DFT results

- ZnSnSe (space group P3m1, no. 156), using the HgSnSe cell parameters: DFT (r2SCAN) (remark: without LO-TO splitting) top zone-centre optical mode 118 cm⁻¹
- BaCa4O5 (space group C2/m): DFT (PBEsol) minimum optical phonon frequency ω_min at the Γ point (imaginary modes negative) 85.24 cm⁻¹, relative permittivity ε_r (electronic contribution, averaged over directions) 4.002, static refractive index n(0) averaged over directions 2.001
- AgAlSe2 (space group P3m1), +1.5% uniaxial strain along [1-100], other dimensions held: PBEsol+D3(BJ) calculated band gap 0.95 eV [experiment: unstrained AgAlSe2 (chalcopyrite, I-42d): band gap = 2.55 eV]
- Sc2CoIn (space group P4/mmm, no. 123), -1.5% (100) biaxial strain, out-of-plane dimension fixed: HISS magnetic moment per atom 0.30 μB/atom
- In3Al2N4Sb (space group R3m, no. 160): HSE03 average volume per atom 16.4 Å3/atom
- Ag2Ga3 (space group P-3m1, no. 164): DFT (r2SCAN) average volume per atom 18.7 Å3/atom
- HfTe (space group P-6m2, no. 187), under 8 GPa pressure: TM DOS within ~0.2 eV of E_F 0.103 states/eV per atom
- MgHfIr2 (space group Immm, no. 71): optPBE-vdW DOS within ~0.4 eV of E_F 0.268 states/eV per atom
- Ba2LuAsO6 (space group Fm-3m): r²SCAN0 calculated lowest direct bandgap 6.161 eV
- SnSTe (space group C2/m), +0.8% biaxial strain in the (100) plane: r²SCAN+rVV10 a 13.24 angstrom, lattice parameter b 3.899 angstrom, cell parameter along the c axis 6.770 angstrom, ρ 5.317 g/cc, nearest-neighbor distance averaged over all atoms 2.717 angstrom, shortest Sn–neighbor distance in the first coordination shell 2.624 angstrom
- Cu2ZnSnS4 (space group Pmn21): DFT (r2SCAN) enthalpy of formation -0.58 eV atom⁻¹ [experiment: Cu2ZnSnS4 (I-4): formation enthalpy = -468 kJ/mol, or -0.606 eV per atom (at 298 K, by reaction calorimetry from simple sulphides)]
- InAl2PSb2 (space group Cm, no. 8): MS0 calculated band gap 0.26 eV
- graphite (carbon) (space group P6_3/mmc, no. 194), shear strain of +3.6% between the [11-20] and [0001] directions: GFN1-xTB (tight binding) (remark: doubtful: the differences between the cells may be largely numerical noise or rounding; without LO-TO splitting) top zone-centre optical mode 1511 cm⁻¹ [experiment: unstrained C (hexagonal graphite, P63/mmc): highest zone-centre phonon = 1588 cm⁻¹ (298 K, E1u mode, infrared-active, infrared reflectance)]
- Rb4AuCl3 (space group Pm-3m, no. 221): DFT (PBEsol) enthalpy of formation -1.48 eV atom⁻¹
- bct indium metal: SevenNet-l3i5 (machine-learned potential) average volume per atom 27.7 Å3/atom [experiment: volume = 26.02 Å³/atom (diffraction)]
- BaCl4 (space group P-1): r²SCAN+D3(BJ)-ATM (remark: without LO-TO splitting) top zone-centre optical mode 406 cm⁻¹
- VRh3 (space group Pm-3m), +1.2% uniaxial strain along [001]: HISS average volume per atom 13.1 Å3/atom [experiment: unstrained VRh3 (Pm-3m): volume = 13.66 Å³/atom (diffraction)]
- In2Si2Te3S3 (space group Cm, no. 8): DD-RSH-CAM calculated band gap 1.58 eV
- K2Li2SSe (space group P4mm): PET-OMat-S (machine-learned potential) (remark: without LO-TO splitting) top zone-centre optical mode 373 cm⁻¹
- Ga2At3 (space group I4_1/amd, no. 141): DFT (LDA) (remark: doubtful) enthalpy of formation -0.27 eV atom⁻¹
- Zr4RuCu (space group Cmmm, no. 65): MS0 DOS within ~0.2 eV of E_F 0.606 states/eV per atom
- Ni3Cu (space group I4/mmm, no. 139): DFT (r2SCAN) ρ 9.290 g/cc, nearest-neighbor distance averaged over all atoms 2.471 angstrom, a 3.506 angstrom, cell parameter along the c axis 6.967 angstrom, average Ni-site bond length (12 nearest neighbors) 2.474 angstrom
- gallium orthovanadate (GaVO4) (space group I-4, no. 82): vdW-DF-C09 average electron effective mass 2.72 m₀
- Sr2CdO2Br2 (space group C2/m, no. 12): r²SCAN-L enthalpy of formation -2.27 eV atom⁻¹